Computed values

[MACE-MPA-0 (machine-learned potential)] Ta3SnSe6 [P63/mcm]: volume = 24.2 Å³ per atom
[vdW-DF-cx] InGa2Al2P5 [Imm2, #44], ε_biax = -2.4% in the (010) plane: volume = 21.1 Å³ per atom
[GGA-PBEsol] Fe3Mn5Pt8 [Amm2, #38] (remark: not the ground state): volume = 14.0 Å³ per atom
[GGA-PBEsol] beta-tridymite SiO2 [P63/mmc, #194], +1.6% uniaxial deformation along [0001]: volume = 17.3 Å³ per atom [lab value: unstrained SiO2 (P63/mmc): volume = 15.23 Å³/atom (diffraction)]
[GGA-PBE] Mn3FeSi4 [R3, #146], -1% uniaxial deformation along [0001]: volume = 11.3 Å³ per atom
[LDA] CdHgS2 [P3m1], +0.8% biaxial strain in the (10-10) plane: volume = 24.8 Å³ per atom
[MACE-MPA-0 (machine-learned potential)] HfZr2NbO8 [I-4, #82]: volume = 11.5 Å³ per atom
[LDA] MgHgCl4 [P-4m2, #115], pressure: 4 GPa: volume = 20.7 Å³ per atom
[SevenNet-l3i5 (machine-learned potential)] CoAuCu2Zn4 [Pmmm, #47]: volume = 13.7 Å³ per atom
[r2SCAN+rVV10] HfSeS [P-3m1, #164], ε_biax = +3% in the (0001) plane: volume = 24.8 Å³ per atom
[GGA-PBE] SnSi2 [Fm-3m, #225]: volume = 23.8 Å³ per atom
[PBE+D3(BJ)] rock-salt InN: volume = 12.9 Å³ per atom [lab value: InN (P63mc): volume = 15.39 Å³/atom (diffraction)]
[GGA-PBEsol] ScPb2PS6 [Fm-3m, #225]: volume = 20.5 Å³ per atom
[r²SCAN] TiWAl6 [C2/m, #12]: volume = 15.1 Å³ per atom
[r2SCAN+rVV10] HfZrS3Se [P3m1, #156]: volume = 23.2 Å³ per atom
[MACE-MPA-0 (machine-learned potential)] HfZrSi2O8 [I-4m2, #119]: volume = 11.2 Å³ per atom